| Crystal | Symmetry | experiment | Functional | E$_{form}$ [eV per atom] |
|---|---|---|---|---|
| Ca2GeO4 | Cmce | - | r²SCAN | -2.7 |
| GaSiSe | P-3m1 | - | r2SCAN+D4 | -0.5 |
| ZrCuAl$_{4}$ | I4/mmm, No. 139 | - | r²SCAN | -0.4 |
| BiTiTaO6 | Pna21 | - | HSEsol | -2.6 |
| CuBTe$_{2}$ | I$\bar{4}$2d, No. 122 | - | r²SCAN | 0.1 |
| CoNi$_{2}$Cu | R$\bar{3}$m, No. 166 | - | r²SCAN | 0.0 |
| GaAlTe5 | Cm | - | r2SCAN+rVV10 | -0.3 |
| Dy$_{2}$O$_{2}$S | P$\bar{3}$m1, No. 164 | formation enthalpy = -1762 kJ/mol (powder, average of compiled experimental values) | r²SCAN | -3.6 |
| TlGaO$_{2}$ | I$\bar{4}$2d, No. 122 | - | r²SCAN | -1.5 |
| W2TeSeS2 | Cm | - | r2SCAN+rVV10 | -0.6 |
| Ta$_{6}$PtAl | Pm$\bar{3}$, No. 200 | - | r²SCAN | -0.3 |
| SrMgAl4C4 | P2/m | - | r²SCAN | -0.2 |